DFT (PBEsol) predicts that Ir2NiAu2 (R-3m) has a volume per atom of 14.6 Å³ per atom.

DFT (PBEsol) predicts that ferroelectric LiNbO3 (6 GPa) has a volume per atom of 10.0 Å³ per atom. As measured, LiNbO3 (R3c) at ambient pressure has a volume of 10.62 Å³/atom (293 K, diffraction).

DFT (PBEsol) gives Mg8SeSTe6 (Pm) (-2% axial strain in the [010] direction) a volume per atom of 30.6 Å³ per atom.

DFT (PBEsol) predicts that In2Te (P-3m1) has a volume per atom of 29.6 Å³ per atom.

DFT-LDA predicts that MgZnO2 (P-4m2) ((001) in-plane biaxial strain of -1.5%) has a volume per atom of 11.4 Å³ per atom.

SCAN+rVV10 predicts that Cs2Na2Mg4AsP3 (I4mm) has a volume per atom of 27.1 Å³ per atom.

DFT (PBEsol) gives CdZn4SeTe4 (R3m) ((10-10) in-plane biaxial strain of +1.2%) a volume per atom of 28.3 Å³ per atom.

r²SCAN+D4 gives BiSbTe3 (P2/m) (at 1 GPa) a volume per atom of 33.1 Å³ per atom.